| Formula | Space group | Case | Theory | Remark | Result | observed |
|---|---|---|---|---|---|---|
| As2SSe2 | C2/m | - | PET-OMAD-S+D3(BJ) (machine-learned potential) | - | formation energy -0.16 eV/atom | - |
| BaCuZnAs₂ | #119 | - | r2SCAN | - | electrical resistivity at 300 K 41.4 μΩ cm | - |
| Mg₂AlGa₃O₈ | #166 | - | HSE06 | - | computed Eg^dir 5.380 eV; directionally averaged hole effective mass (harmonic mean) 1.370 mₑ | - |
| ZrAuAl | #194 | +1.5% uniaxial strain along [11-20] | PBEsol | - | DOS near EF (about ±0.2 eV) 0.819 states/eV per atom; strain energy 1.885 meV atom⁻¹; uniaxial stress (tension positive) 2.709 GPa | - |
| Y₂Ir₂Cu | #71 | - | PET-OMat-S (machine-learned potential) | - | formation energy -0.69 eV/atom | - |
| Ti₂WAl₃ | #10 | - | LDA | - | DOS near EF (about ±0.4 eV) 0.625 states/eV per atom | - |
| ordered Sn₀.₂₅Ge₀.₁₂₅Si₀.₆₂₅ | #111 | - | PET-MAD-S 1.6 (machine-learned potential) | - | formation energy 0.12 eV/atom | - |
| Zr₃S₂Se₄ | #156 | - | HSE06+D3(BJ) | - | computed electronic band gap 1.02 eV | - |
| ordered Mg₀.₅Zn₀.₅O | #12 | at 10 GPa | HSE06 | - | computed Eg^dir 4.621 eV | Mg0.5Zn0.5O (alloy, P63mc): band gap = 4.5 eV (film) |
| body-centered cubic vanadium metal | - | - | LDA | - | bulk modulus B0 211 GPa | bulk modulus = 155.57 GPa (cubic, 298 K) |
| K₂InF₅ | #123 | - | r2SCAN+D3(BJ)-ATM | - | formation energy -2.91 eV/atom | - |
| Zn₂Ga | #164 | - | HSE06 | doubtful: the k-mesh, or the interpolation on it, may be too coarse | DOS near EF (about ±0.2 eV) 0.207 states/eV per atom; Fermi-surface average of vF 12.35 10⁵ m/s | - |
| InSnSb | #216 | - | HSE06 | - | cell volume per atom 30.8 Å³ per atom | - |
| La2TaNb3Ir4 | C222 | - | MACE-MPA-0 (machine-learned potential) | - | bulk modulus B0 135 GPa | - |
| In3GaP2Sb2 | C2 | - | SCAN | doubtful: it includes the strain energy of another functional's geometry | formation energy -0.23 eV/atom | - |
| HfSnO4 | C2/c | - | PBEsol | - | average high-frequency dielectric constant 5.034; long-wavelength refractive index n∞ averaged over polarisation directions 2.244 | - |
| Ag4I3Cl | Pm-3m | - | PBEsol | - | shear modulus (VRH average) 12.95 GPa; E_Hill 35.70 GPa; maximum zone-centre phonon frequency ω_max of the modelled cell 124.5 cm⁻¹; Poisson's ratio (Hill) 0.378; polycrystalline P-wave velocity 3.082 km/s; polycrystalline shear wave velocity 1.366 km/s | - |
| Be₂CdHgSe₄ | #82 | - | HSE06 | - | computed Eg^dir 2.231 eV | - |
| CuBOSe | #9 | at 3 GPa | HSE06 | - | computed Eg^dir 2.621 eV | - |
| Ta₄Mo | #87 | - | PET-OMAD-S (machine-learned potential) | - | c44 46.53 GPa; Poisson's ratio (Hill) 0.375; polycrystalline P-wave velocity 4.044 km/s; polycrystalline shear wave velocity 1.808 km/s; elastic-constant Debye temperature TD 235.4 K | - |
| Mg₂SiO₄ (dimagnesium silicate) | #164 | -2.4% uniaxial strain along [1-100] | rigid-ion Morse (force field) | - | strain energy 2.268 meV atom⁻¹; uniaxial stress (tension positive) -2.947 GPa | - |
| Hg₃NI₃ | #6 | - | PET-OMat-S (machine-learned potential) | - | cell volume per atom 33.2 Å³ per atom | - |
| Zr3S4Te2 | P-3m1 | at 3 GPa | r2SCAN+rVV10 | - | lowest q = 0 optical phonon frequency ν_opt (minus sign if imaginary) 28.04 cm⁻¹ | - |
| YSc₄ | #139 | - | r2SCAN | - | cell volume per atom 26.6 Å³ per atom | - |